{"formula": "RuRhAl2", "sg": "P4/mmm", "xc": "GGA-PBEsol", "remark": "doubtful", "mean density of states in a window of roughly ±0.4 eV centred on EF [states/eV per atom]": 0.403}
{"formula": "orthorhombic palladium monosilicide", "xc": "GGA-PBE", "mean density of states in a window of roughly ±0.4 eV centred on EF [states/eV per atom]": 0.263}
{"formula": "β-MnO2", "sg": "P42/mnm", "xc": "GGA-PBEsol", "mean density of states in a window of roughly ±0.4 eV centred on EF [states/eV per atom]": 0.267, "largest atomic spin magnetic moment [μB]": 2.135, "measured": "ordered moment = 2.34 μB (for Mn)"}
{"formula": "orthorhombic CuCoSi2", "sg": "Pmc2_1, #26", "case": "substitutional Pt on the Co site, 25% Pt", "xc": "GGA-PBE", "mean density of states in a window of roughly ±0.4 eV centred on EF [states/eV per atom]": 0.323}
{"formula": "orthorhombic NbTaC2", "sg": "Pmm2, #25", "xc": "rev-vdW-DF2", "mean density of states in a window of roughly ±0.4 eV centred on EF [states/eV per atom]": 0.760}
{"formula": "tetragonal YLa3As4", "sg": "I4/mmm, #139", "xc": "LDA", "mean density of states in a window of roughly ±0.4 eV centred on EF [states/eV per atom]": 0.164}
{"formula": "Hf3ZrC2N2", "sg": "Pmm2", "case": "O substituting for N (next to 6 Hf), 25% O", "xc": "GGA-PBEsol", "mean density of states in a window of roughly ±0.4 eV centred on EF [states/eV per atom]": 0.222}
{"formula": "monoclinic MoTa3Se8", "sg": "Cm, #8", "case": "substitutional P on the Se site (site 7 of 8), 6.25% P", "xc": "r2SCAN+D3(BJ)", "remark": "doubtful: the cells may differ in a second way, such as a distortion that only some of them made, so their differences needn't come from the stated change", "mean density of states in a window of roughly ±0.4 eV centred on EF [states/eV per atom]": 0.491}
{"formula": "W3AlC2", "sg": "P63/mmc", "xc": "r²SCAN", "mean density of states in a window of roughly ±0.4 eV centred on EF [states/eV per atom]": 0.637}
{"formula": "cubic IrNb3", "sg": "Pm-3n, #223", "case": "neutral Ir-site vacancy, 32-atom cell", "xc": "GGA-PBEsol", "mean density of states in a window of roughly ±0.4 eV centred on EF [states/eV per atom]": 0.856}
{"formula": "rock-salt vanadium(IV) carbide", "sg": "Fm-3m, #225", "case": "neutral interstitial O atom, 32-atom cell", "xc": "GGA-PBE", "mean density of states in a window of roughly ±0.4 eV centred on EF [states/eV per atom]": 0.464}
{"formula": "tetragonal Si3C", "sg": "P-4m2, #115", "case": "neutral Si-site vacancy (next to 2 C), 32-atom cell", "xc": "GGA-PBE", "mean density of states in a window of roughly ±0.4 eV centred on EF [states/eV per atom]": 0.205}
{"formula": "monoclinic GeC3Si6", "sg": "Cm, #8", "case": "neutral Si-site vacancy (site 5 of 6), 30-atom cell", "xc": "PBE+D3", "mean density of states in a window of roughly ±0.4 eV centred on EF [states/eV per atom]": 0.141}
{"formula": "Nb3Sb", "sg": "P42/mmc", "case": "under -2.4% of biaxial strain in the (001) plane", "xc": "GGA-PBE", "mean density of states in a window of roughly ±0.4 eV centred on EF [states/eV per atom]": 0.557}
{"formula": "rhombohedral FeCdO2", "sg": "R-3m, #166", "case": "neutral Cd on the Fe site, 28-atom cell", "xc": "GGA-PBEsol", "mean density of states in a window of roughly ±0.4 eV centred on EF [states/eV per atom]": 0.338, "spin polarization P close to the Fermi level [%]": -77.74, "total spin magnetic moment of the cell [μB]": 24.95, "largest atomic spin magnetic moment [μB]": 3.705}
{"formula": "Ag3In2Sn", "sg": "P4/mmm", "case": "Li substituting for Ag (next to 4 Ag and 8 In), 8.33% Li", "xc": "LAK", "mean density of states in a window of roughly ±0.4 eV centred on EF [states/eV per atom]": 0.303}